Calculated properties

## GeSe, sheet
GGA-PBEsol results
remark: doubtful
ionization potential: 5.68 eV

## NbHg6 [Fm-3m]
PET-OMat-S (machine-learned potential) results
remark: without LO-TO splitting
highest zone-center phonon: 119 cm-1

## In6GeS [P-6m2], at 0.5 GPa
GGA-PBE results
change in volume: -1.821 %

## Na2TaNbO6 [R3]
MACE-MPA-0 (machine-learned potential) results
elastic constant C44: 47.39 GPa
Poisson's ratio (Hill average): 0.278
longitudinal speed of sound in a polycrystal: 5.805 km/s
transverse speed of sound in a polycrystal: 3.218 km/s
elastic Debye temperature: 461.0 K

## iridium boride Ir5B4 [P63/mmc, No. 194], biaxially strained by +3% in the (0001) plane, cell otherwise fixed
GGA-PBEsol results
density of states within about 0.4 eV of the Fermi level: 0.435 states/eV per atom
mean in-plane stress, positive in tension: 19.17 GPa

## CaF2-type CoSi2, (001)-plane biaxial strain: +0.75%
PET-OMAD-S (machine-learned potential) results
energy relative to the unstrained cell: 1.245 meV/atom
mean in-plane stress, positive in tension: 2.136 GPa

## Fe-Co-Ni compound Fe4Co3Ni [I4/mmm, No. 139]
EAM (force field) results
remark: without LO-TO splitting
highest zone-center phonon: 298 cm-1

## hexagonal GaInO3
GGA-PBEsol results
lowest optical phonon at the zone centre (negative if imaginary): 83.14 cm⁻¹

## tungsten molybdenum sulfide W3MoS8 [Imm2, No. 44], (010)-plane biaxial strain: +1%
r²SCAN results
hole mass (harmonic mean over directions): 0.596 m_e

## bismuth aluminum oxide BiAl3O6 [R3, No. 146]
GGA-PBE results
hole mass (harmonic mean over directions): 1.894 m_e

## NaSn2As2 [R-3m], at 2 GPa
GGA-PBE results
volume: 25.6 Å³/atom
observed: NaSn2As2 (R-3m) at ambient pressure: volume = 25.55 Å³/atom (diffraction)

## Si6C5Ge [Cm, No. 8]
revTPSS results
remark: doubtful: it includes the strain energy of another functional's geometry
formation energy: -0.06 eV/atom